Benchmark for K5NaCe2(SO4)6 (C2/m)

### Volume
| source | value | notes |
|---|---|---|
| r2SCAN+U | 14.32 Å³/atom | calculated |
| expt. | 14.30 Å³/atom | 173 K, diffraction |